Simulation summary

Task: estimate the HISS result for AgSn2 [Fm-3m] (on the lattice of CuSn2).
Answer: calculated band gap 0.00 eV

Q: What does MS-PBEl give for YCuIn3 [I4mm] (remark: doubtful: it includes the strain energy of another functional's geometry)?
A: The energy of formation is -0.33 eV per atom.

Task: estimate the WC result for zinc-blende CdS ((110) plane strained biaxially by +1%, remaining dimensions unchanged).
Answer: calculated band gap 0.91 eV
As measured, unstrained CdS (sphalerite, F-43m) has a band gap of 2.42 eV (298 K).

Task: estimate the r2SCANh result for Al2SSe2 [Imm2].
Answer: calculated band gap 3.27 eV

Q: What does PET-OMAD-S (machine-learned potential) give for Mg2CuGaTe4 [I-42m]?
A: The shear modulus (Hill average) is 15.65 GPa, the Young's modulus (Hill average) is 41.83 GPa, the elastic constant C11 is 55.38 GPa, the elastic constant C12 is 34.79 GPa, the elastic constant C13 is 36.07 GPa and the elastic constant C33 is 58.41 GPa.

Q: What does WC give for chalcopyrite LiGaSe2?
A: The hole mass (harmonic mean over directions) is 0.428 m_e.

Task: estimate the AM05 result for delafossite PdCoO2 (sheared by +3.6% between the [11-20] and [1-100] axes).
Answer: calculated band gap 0.00 eV
When unstrained PdCoO2 (R-3m) is measured, the band gap is 0 eV (a metal, no gap).

Task: estimate the r2SCAN result for MgCdTeS [Pm] (sheared by +3.6% between the [001] and [010] axes).
Answer: energy relative to the unstrained cell 1.418 meV/atom and shear stress 0.430 GPa

Task: estimate the HSE06 result for AlB4N5 [R3m].
Answer: calculated band gap 4.21 eV

Task: estimate the HSE06 result for Ca3GeO [Imma] ((001) plane strained biaxially by +2.25%, remaining dimensions unchanged).
Answer: calculated band gap 0.63 eV
Experimentally, Ca3GeO (Imma) has an optical gap of 0.8 eV (from a Tauc plot for a direct gap, at room temperature, by diffuse reflectance, on a pressed powder).

Q: What does PBEsol give for Nb3V2Cr [P2/m]?
A: The lattice constant a is 4.361 Å, the lattice constant b is 3.097 Å, the lattice constant c is 6.985 Å, the density is 8.014 g/cm³, the mean distance to the nearest neighbour is 2.668 Å and the mean distance from Cr to its 8 nearest neighbours is 2.668 Å.

Task: estimate the r2SCAN result for HfZrO4 [Pmn2_1] (uniaxial strain ε = +3% along [100]) (remark: without LO-TO splitting).
Answer: top optical phonon 693 cm⁻¹

Q: What does r2SCAN give for Ca2AgInS4 [Cm]?
A: The density is 3.340 g/cm³, the mean distance to the nearest neighbour is 2.607 Å, the lattice constant a is 13.93 Å, the lattice constant b is 4.619 Å, the lattice constant c is 8.248 Å and the β of the conventional cell is 126.1 °.

Task: estimate the r2SCAN result for Ta2NbWRu2 [Cmmm] (at 5 gigapascals).
Answer: volume 15.8 Å³ per atom

Q: What does r2SCAN give for SnGe9 [I-4m2]?
A: The lattice constant a is 4.077 Å, the lattice constant c is 28.87 Å, the density is 5.345 g/cm³ and the mean distance to the nearest neighbour is 2.485 Å.

Task: estimate the HSE06 result for Cs2Sr2PBi [P4mm] ((100) plane strained biaxially by +3%, remaining dimensions unchanged).
Answer: calculated band gap 1.30 eV